| crystal | symmetry | system | experimental value | functional | remark | V/N [Å^3/atom] |
|---|---|---|---|---|---|---|
| rock-salt GeSe | - | - | GeSe (Pnma): volume 22.57 Å³/atom (diffraction) | PBEsol | - | 21 |
| rhombohedral iron aluminum oxide Fe3AlO6 | R3 | +1.6% [0001] uniaxial strain | - | rigid-ion Morse (force field) | - | 9 |
| Pb8SSe7 | Amm2 | - | - | GFN1-xTB (tight binding) | - | 26 |
| monoclinic InGaSSe | Cm | - | - | LDA | - | 22 |
| cubic K3TeF | Pm-3m | - | - | PBE+D3 | doubtful | 29 |
| Al2PAs | R3m | -1.5% uniaxial strain along [1-100] | - | r²SCAN+D3(BJ) | - | 21 |
| rhombohedral GeSn2C2 | R3m | - | - | LDA | - | 17 |
| high-temperature clinoenstatite (MgSiO3) | C2/c | -0.5% uniaxial strain along [100] | unstrained MgSiO3 (Pbca): volume 10.41 Å³/atom (diffraction) | rigid-ion Morse (force field) | - | 11 |
| TaSbO5 | Pm | +0.8% biaxial strain in the (100) plane | - | SevenNet-0 (machine-learned potential) | - | 14 |
| cubic CsPbBr3 | Pm-3m | 2 GPa | CsPbBr3 (Pm-3m) at ambient pressure: volume 40.45 Å³/atom (diffraction) | PBE | - | 39 |
| monoclinic lanthanum yttrium tantalum oxide LaYTa2O8 | P2 | - | - | SevenNet-l3i5 (machine-learned potential) | - | 13 |
| hexagonal AlPNAs | P-6m2 | - | - | vdW-DF-cx | - | 17 |